Compound	Space group	Case	observed	Functional	Remark	Result
NaCu$_7$O$_4$	C2/m	[010]–[001] shear strain: +1.5%	-	DFT (PBE)	-	mean electron mass 1.43 electron masses
zirconium germanate (ZrGeO$_4$)	P$\bar{4}$m2	-	-	DFT (PBE)	-	density 5.740 g/cm³; mean distance to the nearest neighbour 1.959 Å; lattice constant a 3.463 Å; lattice constant c 5.497 Å; mean distance from the Ge site to its 4 nearest neighbours 1.930 Å
InB$_7$N$_8$	Cmm2	pressurized to 8 GPa	-	rev-vdW-DF2	-	longest distance from In to its first shell of neighbours 1.884 Å; change in volume -12.30 %
ordered Mo$_{0.75}$W$_{0.25}$S$_2$	Pmm2	biaxial ε$_∥$ = -0.8%, (010) plane	-	CHGNet 0.3.0+D3(BJ) (machine-learned potential)	-	volume 17 Å³ per atom
Hf$_4$WSi$_5$	R$\bar{3}$m	pressurized to 3 GPa	-	DFT (r2SCAN)	-	change in volume -2.117 %
t-zirconia	-	-	-	DFT (r2SCAN)	doubtful	hole mass (harmonic mean over directions) 1.504 m_e
ordered Sn$_{0.25}$Ge$_{0.25}$Si$_{0.5}$O$_2$	C2	-	-	DFT (PBEsol)	-	volume 15 Å³ per atom
SnSi4C5	P3m1	-	-	PBE0@PBE	-	calculated band gap 2.1 eV
ordered Zr$_{0.25}$Ti$_{0.75}$N	Cmmm	biaxially strained by +1.6% in the (001) plane, cell otherwise fixed	-	DFT (r2SCAN)	-	mean distance to the nearest neighbour 2.167 Å; shortest distance from Ti to its first shell of neighbours 2.137 Å; longest distance from Ti to its first shell of neighbours 2.204 Å
InAlO$_3$	R32	biaxially strained by +1% in the (0001) plane, cell otherwise fixed	-	revPBE+D3(BJ)	-	energy relative to the unstrained cell 3.448 meV/atom; mean in-plane stress, positive in tension 4.920 GPa
TaNbC2	P-3m1	-	-	SevenNet-l3i5 (machine-learned potential)	-	elastic constant C44 102.4 GPa; Poisson's ratio (Hill average) 0.289; longitudinal speed of sound in a polycrystal 6.559 km/s; transverse speed of sound in a polycrystal 3.571 km/s; elastic Debye temperature 518.2 K
Ni$_3$Fe	C2/m	-	Ni3Fe (Pm-3m): volume = 11.14 Å³/atom (diffraction)	DFT (PBEsol)	-	volume 11 Å³ per atom
BaMnWHfO$_6$	F$\bar{4}$3m	-	-	CHGNet 0.3.0 (machine-learned potential)	-	lowest optical phonon at the zone centre (negative if imaginary) -335.2 cm⁻¹
cesium hexafluoroantimonate (CsSbF$_6$)	R$\bar{3}$	-	volume = 18.62 Å³/atom (diffraction)	SevenNet-l3i5 (machine-learned potential)	-	volume 20 Å³ per atom
LiInO2	I41/amd	+1.2% biaxial strain in the (001) plane	LiInO2 (I41/amd): optical gap = 4.0 eV (from a Tauc plot, at an unstated temperature, by diffuse reflectance, on a powder)	DFT (PBE)	-	calculated band gap 2.1 eV
cesium silver indium chloride double perovskite	Fm$\bar{3}$m	+2% [111] uniaxial strain	unstrained Cs2AgInCl6 (Fm-3m): volume = 28.68 Å³/atom (213 K, diffraction)	DFT (PBEsol)	-	volume 28 Å³ per atom
MoW3Se6Te2	-	sheet, +1% uniaxial strain in its plane, at right angles to a shortest lattice vector	-	HSE06@PBE	doubtful	ionization potential 4.9 eV
InGaNAs	R3m	-	-	DFT (PBEsol)	-	lattice constant a 3.608 Å; lattice constant c 19.87 Å; density 6.081 g/cm³; mean distance to the nearest neighbour 2.237 Å; shortest distance from Ga to its first shell of neighbours 2.132 Å; longest distance from Ga to its first shell of neighbours 2.132 Å
Zn4SiGe3N8	P1	-1.2% uniaxial strain along [010]	-	PET-OMAD-S (machine-learned potential)	-	energy relative to the unstrained cell 0.939 meV/atom; uniaxial stress, positive in tension -2.119 GPa
ThCd$_2$	P6/mmm	-	-	DFT (r2SCAN)	without LO-TO splitting	top optical phonon 143 cm⁻¹
Mg$_2$ZnO$_3$	P$\bar{3}$m1	uniaxial [0001] strain of -3.6%, laterally clamped	-	RPBE+D4	-	static permittivity 13
Hf$_3$CoAu$_5$	R$\bar{3}$	-	-	DFT (PBE)	-	energy of formation -0.4 eV per atom
CuCo$_2$Ni$_3$	C2/m	-	-	MACE-MPA-0 (machine-learned potential)	-	bulk modulus 196 GPa
ordered In$_{1.5}$Ga$_{1.5}$N$_2$Sb	Cm	biaxial ε$_∥$ = -3%, (100) plane	-	MACE-MPA-0 (machine-learned potential)	-	volume 18 Å³ per atom
IrNi$_7$Si$_8$	Cm	biaxially strained by +3% in the (001) plane, cell otherwise fixed	-	PET-OMat-S (machine-learned potential)	-	energy relative to the unstrained cell 25.81 meV/atom; mean in-plane stress, positive in tension 10.19 GPa
ordered AlSe$_{0.5}$S$_{0.5}$	P6$_3$mc	-	-	DFT (LDA)	-	hole mass (harmonic mean over directions) 0.465 m_e
YbScSb4	Amm2	-	-	DFT (PBE)	-	volume 26 Å³ per atom
SbB$_7$N$_8$	Cmm2	-	-	rev-vdW-DF2	-	volume 9 Å³ per atom
MgCd$_2$SeTe$_2$	Cm	+3% [010] uniaxial strain	-	DFT (PBE)	-	energy relative to the unstrained cell 3.523 meV/atom; uniaxial stress, positive in tension 1.110 GPa
HfTi$_2$V$_3$N$_6$	C2/m	+1% [001] uniaxial strain	-	DFT (r2SCAN)	-	lattice constant a 9.814 Å; lattice constant b 2.996 Å; lattice constant c 8.574 Å; density 7.423 g/cm³; mean distance to the nearest neighbour 2.071 Å; shortest distance from Ti to its first shell of neighbours 2.077 Å
HfZrO$_3$Te	-	ultrathin sheet, uniaxial Δa/a$_0$ = +1%, with a the shortest lattice vector	-	DFT (PBEsol)	doubtful	ionization potential 5.2 eV
CoAgCu$_6$	P4/mmm	biaxial ε$_∥$ = -3%, (001) plane	-	optB88-vdW	-	calculated band gap 0.0 eV